When an YAlN2(11-20) slab (P3m1, #156) (6.9 Å thick film) is calculated with r2SCAN (remark: doubtful: it includes the strain energy of another functional's geometry), the surface energy per unit area is 0.83 J/m^2. We ran PBE+D3 on Al_i^0 in Ga3Al3As5Sb (P3m1, #156) (supercell of 36 atoms) (remark: doubtful) and found that its total magnetization of the cell is 0.151 Bohr magnetons and its maximum local spin moment is 0.010 Bohr magnetons. When spinel-type Fe2AlO4 is calculated with PBE+U, the mean atomic volume is 10.4 Å3/atom. When the (001) surface of ZnWO4 (P2/c) (5.0 Å film) is calculated with PW91, the ionization potential (IP) is 7.68 eV. When a free-standing 2D crystal of ZrSeTe is calculated with PBE+SOC, the density of states within about 0.4 eV of the Fermi energy is 0.261 states/eV per atom. We ran r2SCAN on a CoAg(11-20) slab (P-6m2, #187) (8.0 Å thick film) and found that its net spin moment is 0.92 μB/atom. When a sheet of tetradymite-type Sb2SeTe2 (R-3m) (1 layer) is calculated with PBE+D3(BJ), the electron affinity (EA) is 4.21 eV. When a WZ indium(III) arsenide(11-20) slab (8.7 Å thick film) is calculated with LDA, the ionization potential (IP) is 5.27 eV. In the lab, InAs (F-43m) shows an ionisation energy of 5.31 eV (photothreshold). When a (110) thin film of indium(III) antimonide (thickness t ≈ 9 Å) is calculated with HSE06@PBE, the ionization potential (IP) is 4.77 eV. We ran PBEsol on Ba_Rb in rubidium chloride (Cmmm, #65) (25% Ba-doped, under -1.2% (110) epitaxial strain) and found that its cell parameter a is 5.432 angstrom, its length of lattice vector b is 5.477 angstrom, its lattice constant c is 3.841 angstrom, its mean dopant-site bond length (CN = 8) is 3.336 angstrom and its relative change in mean atomic volume is -0.876 %. When a sodium iron arsenide(100) slab (P4/nmm, #129) (5.9 Å thick film) is calculated with r2SCAN (remark: doubtful: it includes the strain energy of another functional's geometry), the surface energy per unit area is 1.06 J/m^2. We ran PBEsol on an InAl3As4(100) slab (I4/mmm, #139) (13.4 Å thick film) and found that its density of states within about 0.2 eV of the Fermi energy is 0.522 states/eV per atom. When an IrNi2Au(110) slab (Pmmm, #47) (8.7 Å thick film) is calculated with PET-OMat-S (machine-learned potential), the surface energy per unit area is 1.58 J/m^2. We ran LDA on a double perovskite MgLa2TiO6(010) slab (5.7 Å thick film) and found that its ionization potential (IP) is 5.47 eV. We ran LDA on zirconium ditelluride (P-3m1, #164) and found that its formation enthalpy is -0.90 eV atom⁻¹. As measured, it has a formation enthalpy of -294.1 kJ/mol, or -1.016 eV/atom (powder, 298.15 K, fluorine combustion calorimetry). We ran PBE on Y2Sc3N5 (C2/m, #12) and found that its mean atomic volume is 12.9 Å3/atom.